DFT results

CN5Ta5V [P3m1, No. 156], neutral missing Ta atom (site 4 of 5), 48-atom supercell, referenced to the pure elements by r²SCAN -> formation energy 3.9 eV
CuIrSc2 [P4/mmm, No. 123], neutral missing Cu atom, 32-site supercell by HSE06 -> density of states within about 0.4 eV of the Fermi level 0.463 states/eV per atom
Ba5Bi2O2 [P4/mmm, No. 123], Sn substituting for Bi (12-fold site), sublattice concentration 1/8 by PBEsol (remark: doubtful) -> net spin moment of the cell 0.231 μB, largest spin moment on one atom 0.090 μB
Ir5Ge7 [I4mm], neutral Ge vacancy (5-fold site), 36-atom cell, Ge-rich by r²SCAN -> formation energy 2.3 eV
Al3Fe [P42/mnm, No. 136] by r²SCAN -> volume 15 Å³/atom
BaIr4Si4 [I4/m, No. 87] by rev-vdW-DF2 -> density of states within about 0.4 eV of the Fermi level 0.277 states/eV per atom
Au5Ba2Ga [I4mm, No. 107], (100) facet, 13.0 Å thin film by r²SCAN -> calculated band gap 0.0 eV
ClLi [P42/mnm, No. 136], (100) facet, 13.1 Å thin film by HSE06 -> calculated smallest direct gap 7.133 eV [observed: bulk ClLi (Fm-3m): band gap 9.4 eV]
MoS7SeTi2Zr [Cm, No. 8] by r2SCAN+rVV10 -> density of states within about 0.4 eV of the Fermi level 0.296 states/eV per atom, spin polarisation near the Fermi level 70.51 %, largest spin moment on one atom 1.345 μB, energy of mixing from Ti2ZrMoSe8 and Ti2ZrMoS8 in the C2/m structure -1.068 meV/atom
Ag6SnSb [P4/mmm], Pb substituting for Sn, 1 in 4 by r²SCAN -> lattice constant a 4.248 Å, lattice constant c 8.536 Å, mean distance from the doped site to its 12 nearest neighbours 3.035 Å, change in volume per atom 0.743 %
AlCaMgZn2 [I-4m2, No. 119], (100) facet, 10.5 Å thin film by PBEsol -> calculated band gap 0.0 eV
Br5Na3Rb2 [C2/m, No. 12], neutral missing Rb atom, 30-atom supercell, referenced to the pure elements by vdW-DF2 (remark: doubtful: it includes the strain energy of another functional's geometry) -> formation energy 4.7 eV
Li2O4PbRb2 [C2/m, No. 12], (010) facet, 6.9 Å thin film by HSE06 -> electron affinity 2.7 eV
As2BaPt2 [I4/mmm, No. 139], neutral As antisite on the Pt site (4-fold site), 30-site supercell by r²SCAN -> mean outward shift of the defect site's first shell of neighbours 0.263 Å, largest shift of a host atom 0.310 Å
Br2Cr [P42/mnm, No. 136], (001) facet, 3.7 Å thin film by HISS -> ionization potential 7.4 eV
Br3ClFr3K [Amm2, No. 38] by PET-MAD-S 1.6+D3(BJ) (machine-learned potential) (remark: doubtful: it relaxed to a cell whose proportions differ from the given one's by over 8%) -> formation energy -2.1 eV/atom
Ge4La2Pd3Ti [C222, No. 21], Pt substituting for Pd (5-fold site), sublattice concentration 1/9 by r2SCAN+SOC -> density of states within about 0.4 eV of the Fermi level 0.456 states/eV per atom
Cu4SnZn8 [C2/m, No. 12], Al substituting for Zn (14-fold site), sublattice concentration 1/16 by PBEsol -> density of states within about 0.4 eV of the Fermi level 0.301 states/eV per atom
Br4Cu2Zn [I-42m, No. 121] by PBEsol -> hole mass (harmonic mean over directions) 0.872 m_e, shear modulus (Hill average) 11.36 GPa, Young's modulus (Hill average) 29.34 GPa, elastic constant C11 31.92 GPa, elastic constant C12 17.55 GPa
Al3Fe4Mn [P4/mmm, No. 123], Zn substituting for Al (8-fold site), sublattice concentration 1/12 by PBEsol -> largest spin moment on one atom 1.827 μB
ScTlGeBr6 [P312], (11-20) surface, 7.0 Å film by HISS+SOC (remark: doubtful: it includes the strain energy of another functional's geometry) -> surface energy 0.1 J/m2
Ti3Ru [Cmcm], (010) surface, 17.7 Å film by SevenNet-0 (machine-learned potential) -> surface energy 1.7 J/m2
AlFe8Nb2Ta [P3m1, No. 156], neutral Al antisite on the Fe site (site 4 of 4), 36-atom supercell, referenced to the pure elements by PET-OMat-S (machine-learned potential) -> formation energy -0.3 eV
Ti2WMoSe8 [Imm2], As substituting for Se (site 3 of 4), 1 in 16 by GFN1-xTB (tight binding) (remark: doubtful: it relaxed to a cell whose proportions differ from the given one's by over 8%) -> density of states within about 0.4 eV of the Fermi level 0.539 states/eV per atom
Cu2Si2Yb [I4/mmm, No. 139], (100) facet, 3.9 Å thin film by v2-sregTM -> work function 4.1 eV
CaIn2Ir4Sn4, (001) film, about 14 Å thick (on the ordered crystal's own axes) by MS-B86bl -> work function 4.6 eV
BaSb2Zn2 [P-3m1, No. 164], (11-20) facet, 9.1 Å thin film by r²SCAN -> electron affinity 2.7 eV
HgIn2Te2 [P-1, No. 2], neutral missing Te atom (6-fold site), 30-atom supercell, referenced to the pure elements by PBEsol -> formation energy 1.4 eV
Ba2ScO4 [I4/mmm], (100) surface, 6.2 Å film by r²SCAN -> calculated band gap 0.0 eV
Sc2SiZn3 [Fmmm, No. 69] by PET-MAD-S 1.6 (machine-learned potential) -> formation energy -0.5 eV/atom
AgInTe2 [Pna21, No. 33], (010) facet, 4.5 Å thin film by PBEsol -> surface energy 0.3 J/m2
CaMgPd [Pnma] by LDA (remark: doubtful: it includes the strain energy of another functional's geometry) -> formation energy -0.6 eV/atom